crystal, space group, functional, theoretical energy gap [eV], experiment
S1 Se1 Sn1, Pmc2₁, DFT (LDA), 0.3, "S1 Se1 Sn1 (alloy, P-3m1): band gap = 1.59 eV (nanostructure, diffuse reflectance)"